Simulation summary

With DFT-PBEsol, we obtain for V$_2$SiO$_5$ (I4$_1$/amd, tetragonal) (uniaxially strained by -1.5% along [001]) a lowest optical-branch frequency at the BZ center (negative for an imaginary mode) of 115.3 cm⁻¹.
With DFT-PBEsol, we obtain for IrIn2 (I4/mcm) a lowest optical-branch frequency at the BZ center (negative for an imaginary mode) of 64.54 cm⁻¹, an e-ph resistivity at 300 K (I ∥ ab) of 15.20 μΩ·cm, a phonon-limited resistivity along the c axis at 300 K of 25.92 μΩ·cm, an electron-phonon coupling constant λ of 0.632 and an electron mean free path (EMFP) at 300 K of 6.638 nm.
With DFT-PBEsol, we obtain for Al4N2PSb (Pm) (+1.5% uniaxial strain along [001], other dimensions held) a density of states within about 0.2 eV of the Fermi energy of 0.125 states/eV per atom, an E$_{strain}$ of 1.831 meV atom⁻¹ and a uniaxial tensile stress (negative in compression) of 2.357 GPa.
Calculations on Rb$_2$Au$_6$SiGe (R3m, rhombohedral) with DFT-HSE06 yield a calculated density of 9.915 g/cm^3, an average nearest-neighbor distance of 2.677 Å, a lattice parameter along the a axis of 6.906 Å, a c lattice constant of 17.68 Å, an average distance from Si to its 6 nearest neighbors of 2.518 Å and an average distance from Ge to its 6 nearest neighbors of 2.601 Å.
With MACE-MPA-0 (machine-learned potential), we obtain for Sr$_2$RuRhFe$_2$Si$_4$ (C222, orthorhombic) (remark: without LO-TO splitting) a highest optical phonon frequency at Γ of 362 cm⁻¹.
Calculations on W$_8$NbMo (P$\bar{1}$, triclinic) (-4.5% (001) biaxial strain) with r²SCAN+SOC yield a theoretical electronic band gap of 0.00 eV.
With DFT-r2SCAN, we obtain for InGaAl2N3As (Pm) a density of states within about 0.2 eV of the Fermi energy of 0.084 states/eV per atom.
With MACE-MPA-0 (machine-learned potential), we obtain for SrPb$_4$Se$_4$S (Immm, orthorhombic) a bulk elastic modulus of 45 GPa.
With DFT-r2SCAN, we obtain for La$_2$AgAuO$_6$ (Pm, monoclinic) an average volume per atom of 15.1 Å³ per atom.
With DFT-HSE06, we obtain for HgZnSTe (I2$_1$2$_1$2$_1$, orthorhombic) (uniaxially strained by -0.75% along [001]) a theoretical direct band gap of 1.207 eV.
Calculations on perovskite strontium ferrate(IV) with HISS yield a theoretical electronic band gap of 0.00 eV. Experimentally, SrFeO3 (Pm-3m) has a band gap of 0.0 eV (film, ellipsometry).
Calculations on CaNi$_4$O$_8$ (R$\bar{3}$m, rhombohedral) with PBEsol+DMFT yield a long-time d-shell moment in the paramagnet (maximum over sites) of 1.770 μB and a highest instantaneous on-site magnetic moment of the d electrons of 1.838 μB.
With PET-OMat-S+D3(BJ) (machine-learned potential), we obtain for W$_2$S$_3$Te (P3m1, trigonal) a lowest optical-branch frequency at the BZ center (negative for an imaginary mode) of 25.66 cm⁻¹.
Calculations on CsCuC$_2$ (P4$_2$/mmc, tetragonal) with DFT-r2SCAN yield a lattice parameter along the a axis of 4.906 Å, a c lattice constant of 9.301 Å, a calculated density of 3.270 g/cm^3 and an average nearest-neighbor distance of 1.940 Å. As measured, it has a = 4.941 Å (X-ray powder diffraction).
With DFT (LDA), we obtain for TiMnGa$_2$ (P4/mmm, tetragonal) a total magnetic moment per atom of 0.65 Bohr magnetons per atom.
Calculations on Ga$_4$AlPAs$_4$ (R3m, rhombohedral) (-1.5% (0001) biaxial strain) with DFT-PBEsol (remark: without LO-TO splitting) yield a highest optical phonon frequency at Γ of 434 cm⁻¹.
With PET-OMat-S (machine-learned potential), we obtain for 33R-carborundum an average volume per atom of 10.5 Å³ per atom. Experiment gives SiC (P3m1) a volume of 10.33 Å³/atom (diffraction).
Calculations on Y$_2$CoZnC (P4/mmm, tetragonal) with DFT-PBEsol yield a ρ(300 K) of 29.2 μΩ·cm.
With HSEsol, we obtain for RuRh$_4$Ga$_5$ (P4/mmm, tetragonal) (in the unit cell of RuRh$_4$Al$_5$) a density of states within about 0.2 eV of the Fermi energy of 0.176 states/eV per atom.
Calculations on Pb$_2$GeSiS$_8$ (C2/m, monoclinic) with MACE-MPA-0 (machine-learned potential) yield an average volume per atom of 23.2 Å³ per atom.
With DSH+SOC, we obtain for MgCdZn2S4 (R3m) a theoretical electronic band gap of 3.48 eV.
With DFT-r2SCAN, we obtain for LiCu2Si (Fm-3m) an average volume per atom of 11.6 Å³ per atom. When LiCu2Si (Fm-3m) is measured, the volume is 12.04 Å³/atom (diffraction).
Calculations on strontium orthogermanate (P2$_1$/m, monoclinic) with DFT-HSE06 yield a theoretical electronic band gap of 5.38 eV.
With DFT-PBEsol, we obtain for NiCu (Pmma) a density of states within about 0.2 eV of the Fermi energy of 1.285 states/eV per atom and an average Fermi velocity of 2.064 10⁵ m/s.
With DFT (LDA), we obtain for LuAlWO6 (P312) a theoretical electronic band gap of 2.94 eV.
Calculations on KCdSbCl6 (P312) (-2% biaxial strain in the (0001) plane) with DFT-PBEsol yield an E$_{strain}$ of 2.374 meV atom⁻¹ and a mean in-plane stress (negative in compression) of -0.610 GPa.
Calculations on MgPt$_6$Cu (Fm$\bar{3}$m, cubic) with PET-OMAD-S (machine-learned potential) (remark: without LO-TO splitting) yield a highest optical phonon frequency at Γ of 295 cm⁻¹.
Calculations on scandium(III) phosphate (P2/c, monoclinic) with DFT-PBEsol yield a harmonic mean of the directional hole effective masses of 1.873 m₀, a Voigt–Reuss–Hill shear modulus of 83.85 GPa, an isotropic Young's modulus in the Voigt–Reuss–Hill (VRH) scheme of 221.3 GPa, a Hill-averaged Poisson ratio of 0.320 and an isotropic aggregate V$_P$ of 8.699 km/s.
With DFT-r2SCAN, we obtain for HgCdS2 (Cm) a lattice parameter along the a axis of 13.85 Å, a cell length b of 4.179 Å, a c lattice constant of 7.217 Å, a calculated density of 6.091 g/cm^3, an average nearest-neighbor distance of 2.549 Å and a lattice parameter β (conventional cell) of 100.1 degrees.
Calculations on Ta$_4$CSb$_2$P (P$\bar{3}$m1, trigonal) with DFT-r2SCAN yield a formation energy of -0.31 eV atom⁻¹.
Calculations on NiAgCu$_2$ (P4mm, tetragonal) with MACE-MPA-0 (machine-learned potential) (remark: without LO-TO splitting) yield a highest optical phonon frequency at Γ of 227 cm⁻¹.
With DFT-PBEsol, we obtain for Ga$_3$InAsSb$_2$P (Pm, monoclinic) a lowest optical-branch frequency at the BZ center (negative for an imaginary mode) of 49.00 cm⁻¹.